Computed values

[r²SCAN] W: cell volume per atom = 15.9 Å³ per atom; vs experiment: volume = 15.85 Å³/atom (diffraction)